First-principles data

compound  space group  case  experiment  functional  remark  calculated Eg [eV]
C2N2  Pbca  at 1 GPa  -  r2SCAN+D3(BJ)  -  4.6
InB4N5  Imm2  at 1.5 GPa  -  DSH  -  3.8
Zr2PdAg3In2  P-4m2  -  -  HSE06  -  0.0
AlCd  P-3m1  2 + 2 superlattice  -  HSE12s  -  0.0
WNb  Fd-3m  on the lattice of TaNb  -  HSE06  -  0.0
L10 IrMn  -  -  -  SCAN  -  0.0
HfO2  Pca21  -4.5% uniaxial strain along [001]  unstrained HfO2 (phase not stated): band gap 5.6 eV  LDA  -  4.2
InAl5N6  P31m  -  -  B3LYP  -  4.9
TiMo3CN3  Pm-3m  on the lattice of TiNb3CN3  -  HSE06  -  0.0
NiAs-type MgSe  -  -1.5% biaxial strain in the (0001) plane  unstrained MgSe (zinc blende, F-43m): band gap 4.05 eV (300 K)  PBEsol  -  2.3
Ba4Ca2HfO8  I4/mmm  -  -  HSE06  -  4.0
InAu2AsS4  P1  at 2 GPa  -  PBEsol  -  0.6
MgTe  R-3m  -1% uniaxial strain along [11-20]  unstrained MgTe (phase not stated): band gap 3.49 eV  r2SCAN+D3(BJ)  -  2.5
InGa4Sb5  R3m  -  -  r2SCAN  doubtful: the gap is so narrow that the bands may be crossed or inverted  0.1
NaCuC2  P4/mmm  +1% uniaxial strain along [100]  -  mBEEF  -  1.4
KPbSb  P63mc  -  -  r2SCAN  -  0.5
As4S7  P-1  -  -  HSE06+D3(BJ)  -  0.8
cubic CaZrO3  Pm-3m  -  -  HSE06  -  4.9
LaY3Sb2Se2  Pm  -1.5% biaxial strain in the (100) plane  -  HSE06  -  0.0
LiFeF6  P312  -  -  HSE06  -  4.0
K2Li2TiSe4  C222  on the lattice of K2Li2TiTe4  -  SCAN+rVV10  -  2.3
rock-salt TaC  Fm-3m  +1.6% biaxial strain in the (110) plane  -  HSE06  -  0.0
CdHfO3  R-3  on the lattice of CaHfO3  -  B1WC  -  4.2
ScAgSe2  R3m  -  -  HSE06  -  1.7
SrMgO2  P3121  -  -  optB86b-vdW  -  3.3
AgZrPd2  P4/mmm  -  -  v2-sregTM  -  0.0
SrC2  C2/m  -  -  PBEsol  -  2.2
cubic CdF2  -  -1.5% uniaxial strain along [111]  unstrained CdF2 (Fm-3m): band gap 7.8 eV (an indirect gap, at an unstated temperature)  evGW@r2SCAN  -  6.9
MoCuZn  P4mm  -  -  HISS+SOC  -  0.0
BaPO3  C2/m  -  -  PBEsol  doubtful: it relaxed to a cell whose proportions differ from the given one's by over 8%  1.2
SrCaAuSb  F-43m  +0.75% uniaxial strain along [100]  -  HSE06  -  0.7
Sr2Ca2Mg2As3P  Cm  -  -  r2SCAN  -  1.4